Mg4GeSiO8 (C2/m), on the lattice of Mg4SnSiO8 | DFT (PBE) | conduction-band effective mass 0.33 m0
gamma-trisilicon tetranitride, under biaxial strain of +0.5% in the (001) plane | DFT (PBEsol) | volume 8.3 A^3/atom [measured: unstrained Si3N4 (P63/m): volume = 10.40 Å³/atom (295 K, diffraction)]